{"compound": "YCu3S3", "space_group": "Pnma", "method": "r²SCAN", "crystal density [g/cc]": 5.19, "E_compound − E_competing phases [meV/atom]": 65, "cohesive energy (E_coh) [eV per atom]": 4.47, "measured": "YCu3S3 (trigonal, P-3): density 4.7 g/cm³ (pycnometric)"}
{"compound": "ZrTaN₃", "space_group": "Cmcm", "system": "(011) face", "method": "GGA-PBEsol", "γ_surf [J/m2]": 1.36}
{"compound": "CsSbF₆", "space_group": "R3̄", "method": "r²SCAN", "STH binding energy [eV]": 1.60, "self-trapped hole level depth [eV]": 4.32}
{"compound": "LiCa2IBr2ClF", "space_group": "P21/m", "method": "r²SCAN+rVV10", "shear modulus μ [GPa]": 9, "Young modulus [GPa]": 23}
{"compound": "Ta14Ni35Pd6Cu", "space_group": "Pm", "system": "(001) surface", "method": "RPBE", "C adsorption energy (RPBE) [eV]": 3.26, "O adsorption energy (RPBE) [eV]": -0.87, "carbon adsorption energy minus oxygen adsorption energy calculated with the RPBE functional [eV]": 4.13}
{"compound": "Sr₂C₃", "space_group": "I4̄3d", "method": "r²SCAN", "ΔEf [eV per atom]": -0.10}
{"compound": "NH₄AgZn₂F₆", "space_group": "Pmn2₁", "method": "r²SCAN", "net magnetic moment μ [μB/atom]": 0.00}
{"compound": "Na₂ZrGe₂O₇", "space_group": "P1̄", "method": "r²SCAN+rVV10", "volume [A^3/atom]": 13.3}
{"compound": "SrPtSi", "space_group": "P2₁3", "method": "r²SCAN", "ΔEf [eV per atom]": -1.09}
{"compound": "MgCuGa₂", "space_group": "Pnma", "method": "r²SCAN", "ΔEf [eV per atom]": -0.14}
{"compound": "BaLa₂O₄", "space_group": "P1", "method": "HSE", "volume [A^3/atom]": 20.4}
{"compound": "YCF", "space_group": "C2/m", "method": "a learned potential, on slabs that it relaxed and DFT didn't", "mean surface energy γ of the equilibrium morphology (slabs relaxed by ML force field, not by DFT) [J/m2]": 0.83, "Wulff area fraction of the main facet family from slabs relaxed with a machine-learning potential but not with DFT [%]": 43, "flatness of the Wulff polyhedron based on surface slabs relaxed only with a machine-learned force field": 1.85, "Wulff shape elongation (MLIP-relaxed slabs, no DFT relaxation)": 1.12, "Wulff shape sphericity (MLIP-relaxed slabs, no DFT relaxation)": 0.83}
{"compound": "CaMgAl₂Si₂N₆", "space_group": "P1", "method": "r²SCAN", "volume [A^3/atom]": 11.1}
{"compound": "YCu2ScTeSe3", "space_group": "Pm", "method": "HSE", "ΔEf [eV per atom]": -1.30}
{"compound": "Ba₃CoTa₂O₉", "space_group": "P3̄m1", "method": "r²SCAN", "remark": "the magnetic order is undecided", "largest site-resolved magnetic moment [Bohr magnetons]": 2.61, "spontaneous magnetization [T]": 0.00, "energy by which FM order is favored over the best competing order [meV per magnetic atom]": 0.0, "measured": "saturation moment per atom 0.1033 μB (hexagonal (trigonal) triple perovskite, powder, 2.1 K, magnetisation isotherm)"}
{"compound": "Cs₂Sr₄Te₅", "space_group": "P3̄m1", "method": "r²SCAN+rVV10", "crystal density [g/cc]": 4.63, "cohesive energy (E_coh) [eV per atom]": 3.72}
{"compound": "NbNi3", "space_group": "P21/m", "method": "r²SCAN", "crystal density [g/cc]": 9.27, "E_compound − E_competing phases [meV/atom]": -75, "cohesive energy (E_coh) [eV per atom]": 5.38, "density of states at the Fermi energy [per eV per atom]": 0.51}
{"compound": "BaAl₂O₄", "space_group": "R3̄m", "method": "r²SCANh", "calculated band gap Eg [eV]": 5.07, "measured": "BaAl2O4 (P63): optical gap 6.5 eV (roughly, at 10 K, by ultraviolet excitation spectroscopy, on a powder)"}
{"compound": "AcRhSi₃", "space_group": "C2/m", "system": "(101) face", "method": "r²SCAN", "γ_surf [J/m2]": 1.20}
{"compound": "Ni₅Cu₆Ga", "space_group": "P6₃", "system": "(0001) face", "method": "r²SCAN", "remark": "on the Ni2Ga side of (0001), next to Ni", "r2SCAN activation energy for dissociation of adsorbed H₂ [eV]": 0.11, "transition-state energy ETS for dissociative adsorption of H₂ (r²SCAN) [eV]": -0.10, "H₂ dissociated-state energy with the fragments next to each other (r2SCAN meta-GGA) [eV]": -0.67}
{"compound": "NaTbMgZr₂B₅", "space_group": "R3̄m", "method": "r²SCAN+rVV10", "remark": "4f moments left out", "net magnetic moment μ [μB/atom]": 0.00}
{"compound": "Lu2UO6", "space_group": "P-3m1", "method": "r²SCAN", "volume [A^3/atom]": 12.3}
{"compound": "In₂Cr₃O₁₂", "space_group": "Ia3̄d", "system": "(110) face, non-spin-polarized", "method": "r²SCAN", "γ_surf [J/m2]": 0.66}
{"compound": "α-Na₃PO₄", "space_group": "P4̄2₁c", "method": "r²SCAN", "volume [A^3/atom]": 12.7}
{"compound": "Ni2GaO4", "space_group": "Fd-3m", "system": "(100) surface", "method": "r²SCAN", "r²SCAN adsorption energy E_ads of molecularly adsorbed H₂ [eV]": -0.11}
{"compound": "Ba₃HfO₅", "space_group": "I4/mcm", "system": "(101) face", "method": "r²SCAN", "remark": "perhaps lowered by a distortion", "γ_surf [J/m2]": 0.58}
{"compound": "ZrNbSe", "space_group": "P4/nmm", "method": "r²SCAN", "volume [A^3/atom]": 20.8}
{"compound": "Hf₂TaWC₄", "space_group": "P6₃/mmc", "method": "GGA-PBEsol", "crystal density [g/cc]": 14.19, "E_compound − E_competing phases [meV/atom]": 21, "density of states at the Fermi energy [per eV per atom]": 0.23}
{"compound": "ZrTi₃O₈", "space_group": "P2/c", "system": "(010) face", "method": "r²SCAN", "remark": "with the H2O split", "Ead of H₂O on a metal(loid) cation [eV]": -1.33, "adsorption energy difference (H₂O minus NH₃) at a metal or metalloid cation site [eV]": 0.05}
{"compound": "NiPtGe₂", "space_group": "Pmn2₁", "method": "r²SCAN", "shear modulus μ [GPa]": 63, "Young modulus [GPa]": 165}
{"compound": "AlMo₃Si₂ON₈H₃", "space_group": "Cm", "system": "(010) face", "method": "r²SCAN+D4", "γ_surf [J/m2]": 3.38}
{"compound": "In(NO3)(OH)F", "space_group": "C2/m", "system": "(001) surface, atoms: as cut", "method": "r²SCAN+rVV10", "ionisation energy I at the semilocal level [eV]": 8.62, "electron affinity at the semilocal level [eV]": 4.81}